First-principles data

cubic BAs (F-43m) | r²SCAN | bulk modulus: 140 GPa [expt.: bulk modulus 148 GPa (zinc blende)]
orthorhombic Bi2ZnB2O7 (Pba2), structure relaxed at the r²SCAN level | HSE | computed band gap: 3.7 eV [expt.: Bi2ZnB2O7 (phase not stated): band gap 3.03 eV]
rutile SnO2 (P4_2/mnm) | HSE06+D3 | formation energy: -1.8 eV per atom [expt.: formation enthalpy -580.7 kJ/mol (tetragonal, 298 K)]
post-perovskite CaIrO3 | r2SCAN+D3 | isotropic shear modulus: 84.6 GPa | isotropic Young's modulus: 220 GPa | isotropic Poisson's ratio: 0.301 | elastic constant C11: 425 GPa | elastic constant C12: 106 GPa | elastic constant C13: 81.2 GPa
Ni2VGa (Fm-3m) | r2SCAN-L | lattice constant a: 5.770 Å [expt.: a = 5.806 Å (diffraction)]
C15 ZrFe2 | HSE | spin moment of Zr: 0.97 μB | spin moment of Fe: 3.03 μB [expt.: ordered moment -0.32 μB (single crystal, for Zr, 4.2 K, polarized and unpolarized neutron diffraction), ordered moment 1.56 μB (MgCu2 type, for Fe)]
Heusler Mn2VGa | LDA | lattice constant a: 5.669 Å [expt.: a = 5.905 Å (L21, 298 K)]
fluorite CdF2 (Fm-3m) | optB88-vdW | TO phonon at Γ: 213 cm⁻¹ [expt.: zone-centre TO phonon 200 cm⁻¹ (fluorite, far-IR reflectance)]
γ-CuTi-type ZrAg | GGA-PBEsol | lattice constant c: 6.525 Å [expt.: a = 3.468, c = 6.603 Å (diffraction)]
wurtzite CdS (P6_3mc) | revPBE (remark: the highest of several in any direction) | LO phonon at Γ: 272 cm⁻¹ [expt.: zone-centre LO phonon 38 meV (approximate value)]
pyrite-type RhSe2 | vdW-DF-cx | net magnetic moment: 0.0 μB per atom
cubic HgTe (F-43m) | GGA-PBEsol | lattice constant a: 6.509 Å [expt.: a = 6.46 Å (sphalerite, 298 K)]
cubic YbCd6 (I23) | revPBE | volume: 24 Å³ per atom [expt.: volume 22.76 Å³/atom (diffraction)]
cubic KTaO3 (Pm-3m) | AM05 | lattice constant a: 3.990 Å [expt.: a = 3.988 Å (298 K, diffraction)]
orthorhombic InBr (Cmcm) | optB88-vdW | computed least direct gap: 1.38 eV [expt.: smallest direct gap 2.33 eV (2 K, polarised reflection)]
α-ZrW2O8, structure relaxed at the r²SCAN level | HISS | computed band gap: 6.0 eV [expt.: band gap 4.0 eV (powder)]
monoclinic Li2SO4·H2O (P2_1), structure relaxed at the r²SCAN level | PBE0 | computed least direct gap: 8.47 eV
orthorhombic Mo2C (Pbcn) | HSE | formation energy: -0.1 eV per atom [expt.: formation enthalpy -52.3 kJ/mol (orthorhombic, 298 K)]
parascandolaite (KMgF3) | BLYP | static dielectric constant: 7 [expt.: static permittivity 5.98]
cubic Al (Fm-3m) | HSEsol | lattice constant a: 4.001 Å [expt.: a = 4.049 Å (fcc)]
pyrochlore Sn2Ta2O7 | r2SCAN+D3 | formation energy: -2.4 eV per atom
wolframite-type InTaO4 | HSE06+D3 | volume: 12 Å³ per atom [expt.: volume 11.98 Å³/atom (diffraction)]
orthorhombic bixbyite Mn2O3 | PBE+U | volume: 11 Å³ per atom [expt.: volume 10.44 Å³/atom (diffraction)]
cubic BaSnO3 (Pm-3m) | SCAN | longitudinal speed of sound: 6.39 km/s | transverse speed of sound: 3.79 km/s | Debye temperature: 517 K [expt.: longitudinal speed of sound 6150 m/s (cubic, single crystal, 298 K), transverse speed of sound 3.82 km/s (polycrystal, 95% dense, 295 K, ultrasonic pulse-echo), Debye temperature 497 K (cubic, single crystal, calorimetric)]
B1 ZrN | r²SCAN | lattice constant a: 4.586 Å [expt.: a = 4.585 Å (fcc metal lattice, 298 K)]
beta-Ga2O3 (C2/m) | r²SCAN | volume: 10 Å³ per atom [expt.: volume 10.44 Å³/atom (273 K, diffraction)]
cubic CaZrO3 (Pm-3m) | PBE0 | volume: 14 Å³ per atom [expt.: volume 12.99 Å³/atom (diffraction)]
orthorhombic Ag2WO4 (Pnn2) | r2SCAN+D4 (remark: the highest of several in any direction) | LO phonon at Γ: 897 cm⁻¹
Ti2SnC MAX phase | r2SCAN+D4 | bulk modulus: 149 GPa [expt.: bulk modulus 152 GPa (MAX phase)]
monoclinic K6Yb3P5S20 (C2/c) | revPBE+D3 (remark: it relaxed far from the starting structure) | formation energy: -1.0 eV per atom
monoclinic CuHg(SeO3)2 (P2_1/c) | LDA | lattice constant a: 7.480 Å | lattice constant b: 10.189 Å | lattice constant c: 7.225 Å | cell angle β: 94.17 degrees
hexagonal Ce3Al | HSE06+D3 | lattice constant a: 6.931 Å | lattice constant c: 5.294 Å [expt.: a = 7.05, c = 5.462 Å (α, A3)]